{"formula": "LiInHf2O6 (lithium indium hafnium oxide)", "sg": "Pmm2", "xc": "DFT (PBEsol)", "lattice constant a [Å]": 3.545, "lattice constant b [Å]": 7.933, "lattice constant c [Å]": 4.967, "density [g/cm³]": 6.831, "mean distance to the nearest neighbour [Å]": 2.002}
{"formula": "Pb2SnI6 (lead tin iodide)", "sg": "P-3m1", "xc": "rVV10", "lattice constant a [Å]": 4.587, "lattice constant c [Å]": 20.85, "density [g/cm³]": 5.659, "mean distance to the nearest neighbour [Å]": 3.265, "shortest distance from Sn to its first shell of neighbours [Å]": 3.242, "longest distance from Sn to its first shell of neighbours [Å]": 3.242}
{"formula": "W2MoReSe8 (tungsten molybdenum rhenium selenide)", "sg": "P3m1", "case": "-2% [1-100] uniaxial strain", "xc": "PBE+D3(BJ)", "lattice constant a [Å]": 3.226, "lattice constant c [Å]": 25.50, "density [g/cm³]": 9.162, "mean distance to the nearest neighbour [Å]": 2.517, "shortest distance from Se to its first shell of neighbours [Å]": 2.511, "longest distance from Se to its first shell of neighbours [Å]": 2.533}
{"formula": "CrVS4 (chromium vanadium sulfide)", "sg": "P2/m", "xc": "PBE+D3(BJ)", "lattice constant a [Å]": 5.446, "lattice constant b [Å]": 3.147, "lattice constant c [Å]": 5.626, "density [g/cm³]": 3.981, "mean distance to the nearest neighbour [Å]": 2.319, "β of the conventional cell [°]": 90.08}
{"formula": "Eu-Ag compound EuAg5", "sg": "P6/mmm", "xc": "DFT (PBE)", "lattice constant a [Å]": 5.671, "lattice constant c [Å]": 4.694, "density [g/cm³]": 8.780, "mean distance to the nearest neighbour [Å]": 2.917, "shortest distance from Eu to its first shell of neighbours [Å]": 3.274, "longest distance from Eu to its first shell of neighbours [Å]": 3.681, "measured": "a = 5.62, c = 4.644 Å (CaCu5 type, powder)"}
{"formula": "RbKMnF4", "sg": "I4mm", "xc": "DFT (PBEsol)", "lattice constant a [Å]": 4.215, "lattice constant c [Å]": 13.44, "density [g/cm³]": 3.554, "mean distance to the nearest neighbour [Å]": 2.264}
{"formula": "rock-salt rubidium fluoride", "xc": "DFT (PBE)", "lattice constant a [Å]": 5.742, "density [g/cm³]": 3.665, "mean distance to the nearest neighbour [Å]": 2.871, "shortest distance from Rb to another atom [Å]": 2.871, "measured": "a = 5.64 Å (cF8), density = 3.843 g/cm³ (rock salt, 300 K, X-ray density)"}
{"formula": "BaSi6N8", "sg": "Imm2", "xc": "DFT (r2SCAN)", "lattice constant a [Å]": 7.935, "lattice constant b [Å]": 9.353, "lattice constant c [Å]": 4.840, "density [g/cm³]": 3.864, "mean distance to the nearest neighbour [Å]": 1.783, "shortest distance from Si to its first shell of neighbours [Å]": 1.667, "measured": "a = 7.932, b = 9.344, c = 4.836 Å (powder X-ray diffraction, on the paper's own axes)"}